First-principles data

Within DFT-HSE06, LuAG (lutetium aluminum garnet) is found to have a mean atomic volume of 10.6 Å³/atom.

In experiments on C4N4Te (P212121), the volume is 16.72 Å³/atom (173 K, diffraction). Within r²SCAN+rVV10, orthorhombic C$_4$N$_4$Te [P2$_1$2$_1$2$_1$, #19] is found to have a mean atomic volume of 15.8 Å³/atom.

Ag3AuGa [Pnma] was studied in DFT-r2SCAN, where its mean atomic volume equals 17.1 Å³/atom.

Gd7ScNb8O32 [C2] was studied in DFT-r2SCAN, where its mean atomic volume equals 12.5 Å³/atom.

Within r²SCANh, Ca7MgGe16O40 [Cm] is found to have a mean atomic volume of 10.7 Å³/atom.

CdI2-type germanium ditelluride was studied in r²SCAN+rVV10, where its mean atomic volume equals 28.4 Å³/atom.

orthorhombic CuMg$_2$InS$_4$ [Pmn2$_1$, #31] was studied in DFT-r2SCAN, where its mean atomic volume equals 22.0 Å³/atom.

When BiCd4O(BO3)3 (Cm) is measured, the volume is 12.21 Å³/atom (293 K, diffraction). Within DFT-r2SCAN, monoclinic BiCd$_4$O(BO$_3$)$_3$ [Cm, #8] is found to have a mean atomic volume of 12.2 Å³/atom.

Experimentally, Ti3NiAl2N (Fd-3m) has a volume of 13.12 Å³/atom (diffraction). cubic Ti$_3$NiAl$_2$N [Fd$\bar{3}$m, #227] was studied in DFT-r2SCAN, where its mean atomic volume equals 12.9 Å³/atom.

When BiFeO3 (R3c) is measured, the volume is 12.36 Å³/atom (296 K, diffraction). Within DFT-HSE06, rhombohedral BFO [R3c, #161] is found to have a mean atomic volume of 12.6 Å³/atom.

tetragonal TlCu$_4$Se$_3$ [P4/mmm, #123] was studied in r²SCAN+rVV10, where its mean atomic volume equals 18.9 Å³/atom.

As measured, NaSb (P21/c) has a volume of 29.80 Å³/atom (diffraction). Within r²SCAN+rVV10, NaSb [P21/c] is found to have a mean atomic volume of 29.2 Å³/atom.

orthorhombic DyNiGe [Pnma, #62] was studied in DFT-r2SCAN, where its mean atomic volume equals 17.5 Å³/atom.

As measured, MnB4 (C2/m) has a volume of 7.33 Å³/atom (diffraction). MnB4 [P21/c] (no spin) was studied in DFT-r2SCAN, where its mean atomic volume equals 7.2 Å³/atom.

Within DFT-r2SCAN, monoclinic ZrTi$_5$C$_6$ [C2/m, #12] is found to have a mean atomic volume of 10.7 Å³/atom.

monoclinic Zn$_2$Ge$_2$As$_3$P [C2, #5] was studied in DFT-r2SCAN, where its mean atomic volume equals 21.8 Å³/atom.

tetragonal La$_5$InSe$_4$ [I4/m, #87] was studied in r²SCAN+rVV10, where its mean atomic volume equals 29.6 Å³/atom.

orthorhombic LaPa$_2$O$_6$ [Immm, #71] was studied in DFT-HSE06, where its mean atomic volume equals 13.8 Å³/atom.

Within DFT-r2SCAN, orthorhombic Er$_5$Sc$_2$Pd$_2$Te$_2$ [Imm2, #44] is found to have a mean atomic volume of 25.1 Å³/atom.

monoclinic HgIn$_2$Se$_3$ [C2/m, #12] was studied in r²SCAN+rVV10, where its mean atomic volume equals 31.2 Å³/atom.

Within DFT-r2SCAN, tetragonal TaMo$_4$ [I4/mmm, #139] is found to have a mean atomic volume of 16.1 Å³/atom.

Experiment gives Bi2O3 (P-421c) a volume of 16.91 Å³/atom (diffraction). Within r²SCAN+rVV10, HP-Bi2O3 [P31c] is found to have a mean atomic volume of 15.5 Å³/atom.

monoclinic Ca$_2$Si$_2$AsP$_3$ [C2, #5] was studied in DFT-HSE06, where its mean atomic volume equals 22.3 Å³/atom.

Within DFT-r2SCAN, orthorhombic In$_2$GaN$_3$ [Cmc2$_1$, #36] is found to have a mean atomic volume of 14.0 Å³/atom.